Compound	Symmetry	Method	C33 [GPa]	C44 [GPa]	C66 [GPa]	measured
scandium fluoride (ScF3)	Pm-3m, no. 221	r2SCAN	258	18.9	18.9	-
La3S4	I-43d	BEEF-vdW	108	27.0	27.0	-
B1 cerium monosulfide	-	rVV10	206	28.2	28.2	-
B3 aluminum phosphide	-	r2SCAN	137	66.8	66.8	-
hcp thulium	-	OFR2	95.3	31.6	32.2	C33 81.5 GPa (ultrasonic velocities at room temperature), C44 28.2 GPa (ultrasonic velocities at room temperature)
LaB6	Pm-3m	BLYP	444	87.7	87.7	C44 90.1 GPa (single crystal, 300 K, sound velocity)
rutile (titanium dioxide)	-	revPBE+D3	478	118	229	C33 469.9 GPa (rutile, single crystal), C44 125 GPa (rutile, single crystal, 293 K), C66 192 GPa (rutile, 298 K)
NdB6	Pm-3m	PBE	462	66.5	66.5	C44 59 GPa (single crystal, 200 K, ultrasonic)